Computed values

Calculations on Hg4S2SeTe (Amm2) with DFT-LDA yield a ΔH_f of -0.2 eV atom⁻¹. Calculations on Mg2NbO3 (C2/m) with r2SCAN meta-GGA yield a ΔH_f of -2.3 eV atom⁻¹. With r2SCAN+D3(BJ), we obtain for sphalerite ZnSe a volume per atom of 22 Å³ per atom. When it is measured, the volume is 22.76 Å³/atom (diffraction). With r2SCAN meta-GGA, we obtain for Ba2SrZr3O9 (P6_3/mmc, #194) an effective mass of electrons of 0.60 m_0.